Computed values

rubidium lead trichloride (RbPbCl3) in No. 63
functional: r2SCAN+rVV10
density: 4.46 g/cm³
cohesive energy: 3.33 eV/atom

BaS2Zn in No. 156
functional: r2SCAN+rVV10
volume: 26 Å³/atom

germanium(IV) oxide (GeO2) in No. 36
functional: r2SCAN
density: 2.79 g/cm³
energy above competing phases: 89 meV/atom
cohesive energy: 4.92 eV/atom
measured: GeO2 (phase not stated): density 4.28 g/cm³; GeO2 (rutile, P42/mnm): cohesive energy 340.9 kcal/mol

H6Mg2Ni in No. 139
functional: r2SCAN
density: 2.91 g/cm³
energy above competing phases: 69 meV/atom
cohesive energy: 2.62 eV/atom
states at Fermi level: 0.06 per eV per atom

α-zirconium nitride iodide
functional: r2SCAN
density: 5.09 g/cm³
energy above competing phases: -140 meV/atom
cohesive energy: 5.56 eV/atom
measured: density 5.31 g/cm³ (FeOCl type, X-ray density, X-ray powder diffraction)

cubic cobaltous oxide in No. 225
functional: HSE06
formation energy: -1.5 eV/atom
measured: formation enthalpy -237.7 kJ/mol (298 K, Kubaschewski thermochemical tables)

Ge4P3H7 in R3
functional: HSE06
computed least direct gap: 4.12 eV

GaGeNSr2 in No. 11
functional: r2SCAN
formation energy: -0.8 eV/atom